How well do first-principles methods describe Tb3Se4 (I-43d)?

Volume
- calculated, r2SCAN+rVV10: 23.26 Å³/atom
- calculated, DFT (r2SCAN): 23.45 Å³/atom
- lab: 23.60 Å³/atom (diffraction)